Calculated properties

According to r2SCAN+SOC, Ti4W5 [P-3m1] has an average DOS within approximately ±0.2 eV of the Fermi level of 1.210 states/eV per atom.
According to MACE-MPA-0 (machine-learned potential), Co<sub>3</sub>Ga<sub>2</sub>Ge [Cmmm, No. 65] has a mean atomic volume of 11.9 Å³/atom.
At the r2SCAN level, PbSe<sub>2</sub> [I4/mcm, No. 140] (-0.75% strain applied along the [100] axis) shows a c-axis lattice parameter of 7.811 Å, a ρ<sub>calc</sub> of 7.416 g/cm3, a ⟨d<sub>NN</sub>⟩ of 2.648 Å, a smallest first-neighbour distance of selenium of 2.377 Å, a longest center-to-vertex distance in the Se coordination polyhedron of 2.377 Å and an average transverse strain of 0.328 %. In experiments on unstrained PbSe2 (I4/mcm), a = 6.427, c = 7.703 Å (powder X-ray diffraction).
At the PBEsol level, TiRu<sub>7</sub> [Fmm2, No. 42] shows a mean atomic volume of 13.5 Å³/atom.
At the PBEsol level, ZnSiF<sub>6</sub> [R-3, No. 148] shows a lowest zone-centre optic mode frequency (negative when imaginary) of 114.5 1/cm, a relative permittivity ε<sub>r</sub> (electronic contribution, averaged over directions) of 2.190, a mean long-wavelength refractive index of 1.480 and a birefringence Δn (n<sub>e</sub> − n<sub>o</sub>) of 0.006.
At the PET-MAD-S 1.6 (machine-learned potential) level, HgAlTlSnBr<sub>4</sub> [Cm, No. 8] shows a mean atomic volume of 32.4 Å³/atom.
At the B3PW91 level, cubic CaF<sub>2</sub> (relaxed from the fluorite structure) shows a calculated smallest direct gap of 9.985 eV. In the lab, it shows a smallest direct gap of 12.1 eV (far-UV reflectance).
According to r2SCAN, Cd3ZnS3Te [P3m1] (-1.5% biaxial strain in the (0001) plane) (remark: without LO-TO splitting) has a highest phonon wavenumber at q = 0 (without LO–TO splitting) of 323 1/cm.
According to HSE06, Nb2PdC [R-3m] has a lowest zone-centre optic mode frequency (negative when imaginary) of 79.80 1/cm.
According to r2SCAN+SOC, ZrAu2Al [Immm] has an average DOS within approximately ±0.4 eV of the Fermi level of 0.310 states/eV per atom.
According to PET-MAD-S 1.6 (machine-learned potential), ordered Sc<sub>0.625</sub>Al<sub>0.375</sub>N [P4mm, No. 99] has a G<sub>VRH</sub> of 175.7 GPa, a Young's modulus (Voigt–Reuss–Hill average) of 412.5 GPa, an elastic stiffness constant C<sub>11</sub> of 400.1 GPa, an elastic stiffness constant C<sub>12</sub> of 104.8 GPa, an elastic stiffness constant C<sub>13</sub> of 113.6 GPa and an elastic stiffness constant C<sub>33</sub> of 433.7 GPa.
At the PBEsol level, Ti<sub>3</sub>TaC<sub>2</sub> [R-3m, No. 166] shows an elastic stiffness constant C<sub>33</sub> of 281.4 GPa, an elastic stiffness constant C<sub>44</sub> of 25.25 GPa, a VRH Poisson's ratio of 0.360, a longitudinal sound speed in the polycrystalline material of 5.720 km s⁻¹, a shear sound speed (polycrystalline) of 2.671 km s⁻¹ and a θ<sub>D</sub> from elastic constants of 380.3 K.
According to PBEsol, Ti<sub>2</sub>Zn<sub>2</sub>Sn [Cmmm, No. 65] (same cell size and shape as Sc<sub>2</sub>Zn<sub>2</sub>Sn) has a bulk resistivity at room temperature of 87.0 μΩ-cm.
According to r2SCAN+D3(BJ), Ba<sub>2</sub>CuZn [R3m, No. 160] has an average DOS within approximately ±0.2 eV of the Fermi level of 0.861 states/eV per atom, an average Fermi velocity of 3.797 10⁵ m/s, a G<sub>VRH</sub> of 5.15 GPa, a Young's modulus (Voigt–Reuss–Hill average) of 13.91 GPa, an elastic stiffness constant C<sub>11</sub> of 29.66 GPa and an elastic stiffness constant C<sub>12</sub> of 16.54 GPa.
According to AM05, Sc<sub>6</sub>NiPd<sub>2</sub>Zn<sub>3</sub> [Cmmm, No. 65] (remark: doubtful: it includes the strain energy of another functional's geometry) has a heat of formation of -0.55 eV/atom.
According to PET-OMat-S (machine-learned potential), ordered Mg<sub>0.8</sub>Hg<sub>0.2</sub>S<sub>0.2</sub>Se<sub>0.8</sub> [R3m, No. 160] has an elastic stiffness constant C<sub>44</sub> of 14.18 GPa, a VRH Poisson's ratio of 0.345, a longitudinal sound speed in the polycrystalline material of 4.093 km s⁻¹, a shear sound speed (polycrystalline) of 1.988 km s⁻¹ and a θ<sub>D</sub> from elastic constants of 222.0 K.
At the r2SCAN+D4 level, Sr<sub>2</sub>OI<sub>2</sub> [Ibam, No. 72] shows a lowest zone-centre optic mode frequency (negative when imaginary) of 46.43 1/cm, a relative permittivity ε<sub>r</sub> (electronic contribution, averaged over directions) of 3.686 and a mean long-wavelength refractive index of 1.920.
At the r2SCAN level, orthorhombic InVO<sub>4</sub> (+0.8% strain applied along the [100] axis) shows a strain-induced change in total energy of 0.409 meV per atom and a uniaxial stress (tension positive) of 1.212 GPa.
According to r2SCAN, AlSb ((110)-plane biaxial strain: +0.8%) has a ρ<sub>calc</sub> of 4.132 g/cm3, a ⟨d<sub>NN</sub>⟩ of 2.683 Å, a smallest first-neighbour distance of antimony of 2.683 Å, a longest center-to-vertex distance in the Sb coordination polyhedron of 2.693 Å and a lattice strain Δd/d<sub>0</sub> of the (110) planes of -0.465 %. When unstrained AlSb (zincblende, F-43m) is measured, the density is 4.22 g/cm³.
At the PBEsol level, antiperovskite Rb<sub>3</sub>OBr (remark: without LO-TO splitting) shows a highest phonon wavenumber at q = 0 (without LO–TO splitting) of 182 1/cm.
According to HSE06, LaYCdZn [P4mm, No. 99] has a mean atomic volume of 26.7 Å³/atom.
According to r2SCAN+rVV10, CuAgCoBr4 [I-4] (-1.5% uniaxial strain along [110]) has a net magnetization of 0.43 μB/atom.
According to HSE06, Cu<sub>9</sub>Sn<sub>2</sub>Rh [Immm, No. 71] has a mean atomic volume of 13.8 Å³/atom.
At the r2SCAN level, AgAu5Zn2 [I4/mmm] shows a mean atomic volume of 16.6 Å³/atom.
According to HSE06, ordered TaAs<sub>1.5</sub>P<sub>0.5</sub> [P1, No. 1] has a mean atomic volume of 17.2 Å³/atom.
At the HSE06 level, Mn<sub>2</sub>B<sub>2</sub>Si [Cmmm, No. 65] ((001)-plane biaxial strain: -2.4%) shows a mean atomic volume of 7.9 Å³/atom.
According to PBEsol, BaTeF<sub>6</sub> [C2/m, No. 12] has an average distance from the Ba site to its 6 nearest neighbors of 2.568 Å.
At the r2SCAN level, Ga<sub>2</sub>B<sub>4</sub>As<sub>3</sub>Bi<sub>3</sub> [P3m1, No. 156] shows a heat of formation of 0.29 eV/atom.
At the HISS level, Cu5In [P-62m] shows a mean atomic volume of 13.4 Å³/atom.
At the LDA level, Ca<sub>2</sub>SiS<sub>4</sub> [Ama2, No. 40] shows a mean atomic volume of 21.1 Å³/atom.
According to r2SCAN, ordered Rb<sub>3</sub>AuI<sub>0.5</sub>Br<sub>1.5</sub> [C2, No. 5] has an average distance from the Rb site to its 6 nearest neighbors of 3.513 Å.
According to HSE06, Si<sub>3</sub>P<sub>4</sub> [Fd-3m, No. 227] (remark: doubtful: it includes the strain energy of another functional's geometry) has a heat of formation of 0.01 eV/atom.